| compound | space group | case | functional | remark | result | observed |
|---|---|---|---|---|---|---|
| cubic LuAl3 | Pm-3m | using the ScAl3 cell parameters | DFT-PBEsol | - | DOS within ~0.2 eV of E_F 0.298 states/eV per atom; average Fermi velocity 8.022 10⁵ m/s; direction-averaged ω_p 6.165 eV; ρ_0λ averaged over transport directions 13.02 10⁻¹⁶ Ω m² | - |
| tetragonal Sc2GaC2 | I4/mmm | - | DFT-PBE | - | DOS within ~0.2 eV of E_F 0.407 states/eV per atom | - |
| hexagonal Ti2InC | P6_3/mmc | - | LDA (VWN) | - | DOS within ~0.2 eV of E_F 0.308 states/eV per atom | - |
| trigonal CaAl2Ga2 | P-3m1 | - | optB88-vdW | - | DOS within ~0.2 eV of E_F 0.454 states/eV per atom | - |
| orthorhombic Ga | Cmce | - | DFT-r2SCAN | - | DOS within ~0.2 eV of E_F 0.154 states/eV per atom; average Fermi velocity 8.243 10⁵ m/s; direction-averaged ω_p 5.505 eV; ρ_0λ averaged over transport directions 20.41 10⁻¹⁶ Ω m² | - |
| β-NiAl | - | P = 5 GPa | DFT-PBEsol | - | DOS within ~0.2 eV of E_F 0.403 states/eV per atom; average Fermi velocity 7.463 10⁵ m/s; G_VRH 85.32 GPa; Hill-averaged Young's modulus 223.5 GPa; C11 249.0 GPa; C12 169.5 GPa | NiAl (B2, Pm-3m) at ambient pressure: Young's modulus 206 GPa; NiAl (Pm-3m) at ambient pressure: shear modulus 76 GPa, C11 212 GPa, C12 135.4 GPa (single crystal) |
| α-ThSi2-type CaSi2 | - | - | DFT-r2SCAN | - | DOS within ~0.2 eV of E_F 0.247 states/eV per atom; direction-averaged ω_p 4.072 eV; intraband plasma frequency ω_p (E ∥ ab) 4.472 eV; ω_p ∥ c 3.120 eV; ρ_0λ averaged over transport directions 22.43 10⁻¹⁶ Ω m²; resistivity–mean free path product in the basal plane 19.31 10⁻¹⁶ Ω m² | - |
| TaV | Pm-3m | - | PW91 | - | DOS within ~0.2 eV of E_F 1.773 states/eV per atom; average Fermi velocity 4.122 10⁵ m/s; direction-averaged ω_p 8.076 eV; ρ_0λ averaged over transport directions 3.901 10⁻¹⁶ Ω m² | - |
| CoB | Pm-3m | - | DFT-PBE | - | DOS within ~0.2 eV of E_F 0.437 states/eV per atom; average Fermi velocity 2.906 10⁵ m/s | - |
| γ-MoC | - | - | WC | - | DOS within ~0.2 eV of E_F 0.208 states/eV per atom; average Fermi velocity 5.769 10⁵ m/s; direction-averaged ω_p 4.282 eV; intraband plasma frequency ω_p (E ∥ ab) 4.442 eV; ω_p ∥ c 3.944 eV; ρ_0λ averaged over transport directions 16.17 10⁻¹⁶ Ω m² | - |
| tetragonal Pt5InP | P4/mmm | - | DFT (LDA) | - | DOS within ~0.2 eV of E_F 0.176 states/eV per atom | - |
| CaNi2P2 | I4/mmm | - | DFT (LDA) | - | DOS within ~0.2 eV of E_F 0.422 states/eV per atom | - |
| SbI | P63/mmc | - | DFT (LDA) | - | DOS within ~0.2 eV of E_F 0.535 states/eV per atom | - |
| rhombohedral Ta2Nb3 | R-3m | using the Ta2Mo3 cell parameters | PBE+rVV10L | - | DOS within ~0.2 eV of E_F 1.201 states/eV per atom | - |
| hexagonal LaAuGe | P6_3mc | P = 1 GPa | DFT-PBEsol | doubtful | DOS within ~0.2 eV of E_F 0.168 states/eV per atom | - |
| tetragonal CaNi2Ge2 | I4/mmm | - | DFT-PBEsol | - | DOS within ~0.2 eV of E_F 0.618 states/eV per atom; G_VRH 42.70 GPa; Hill-averaged Young's modulus 112.0 GPa; C11 169.4 GPa; C12 42.05 GPa; C13 78.85 GPa | - |
| hexagonal LuAuGe | P6_3mc | P = 12 GPa | DFT-r2SCAN | - | DOS within ~0.2 eV of E_F 0.110 states/eV per atom; direction-averaged ω_p 1.620 eV; intraband plasma frequency ω_p (E ∥ ab) 1.799 eV; ω_p ∥ c 1.184 eV; ρ_0λ averaged over transport directions 93.27 10⁻¹⁶ Ω m²; resistivity–mean free path product in the basal plane 80.95 10⁻¹⁶ Ω m² | - |
| C49 TiSi2 | Cmcm | - | LAK | - | DOS within ~0.2 eV of E_F 0.236 states/eV per atom | - |
| cubic Pt3Cu | Pm-3m | using the Au3Cu cell parameters | DFT-r2SCAN | doubtful | DOS within ~0.2 eV of E_F 0.935 states/eV per atom | - |
| C15 YAl2 | - | - | WC | - | DOS within ~0.2 eV of E_F 0.639 states/eV per atom | - |
| rhombohedral CSi7 | R3m | - | DFT-PBEsol | - | DOS within ~0.2 eV of E_F 0.090 states/eV per atom | - |
| SrRh2P2 | I4/mmm | - | DFT (LDA) | - | DOS within ~0.2 eV of E_F 0.569 states/eV per atom | - |
| cubic LiPtGa2 | Fm-3m | - | DFT-r2SCAN | - | DOS within ~0.2 eV of E_F 0.220 states/eV per atom; average Fermi velocity 11.16 10⁵ m/s | - |
| alpha-Pt2Si | - | [100]–[001] shear strain: +3.38% | DFT (LDA) | - | DOS within ~0.2 eV of E_F 0.240 states/eV per atom; average Fermi velocity 10.85 10⁵ m/s; direction-averaged ω_p 7.334 eV; ρ_0λ averaged over transport directions 10.83 10⁻¹⁶ Ω m²; E(ε) − E(0) 3.168 meV per atom; τ 1.960 GPa | - |
| fluorite-type ScH2 | Fm-3m | - | DFT-PBEsol | - | DOS within ~0.2 eV of E_F 0.233 states/eV per atom; average Fermi velocity 5.665 10⁵ m/s; direction-averaged ω_p 4.797 eV; ρ_0λ averaged over transport directions 12.37 10⁻¹⁶ Ω m² | - |
| perovskite Ti3AlC | - | - | TPSS | - | DOS within ~0.2 eV of E_F 0.579 states/eV per atom | - |
| rhombohedral Sb | R-3m | -0.5% uniaxial strain along [1-100] | LDA (VWN) | doubtful | DOS within ~0.2 eV of E_F 0.080 states/eV per atom | - |
| GaAlNAs | P3m1 | - | DFT-r2SCAN | - | DOS within ~0.2 eV of E_F 0.114 states/eV per atom | - |
| hcp La | P63/mmc | - | DFT-PBE | - | DOS within ~0.2 eV of E_F 2.038 states/eV per atom; average Fermi velocity 3.252 10⁵ m/s | - |
| hexagonal Cu3Sn | P6_3/mmc | - | DFT-PBE | - | DOS within ~0.2 eV of E_F 0.256 states/eV per atom | - |
| L10 TiGa | - | - | DFT-PBEsol | - | DOS within ~0.2 eV of E_F 0.700 states/eV per atom; average Fermi velocity 4.233 10⁵ m/s; G_VRH 75.15 GPa; Hill-averaged Young's modulus 188.6 GPa; C11 210.9 GPa; C12 73.11 GPa | - |
| rhombohedral Zn3In2 | R-3m | using the Li3In2 cell parameters | DFT-PBE | - | DOS within ~0.2 eV of E_F 0.396 states/eV per atom | - |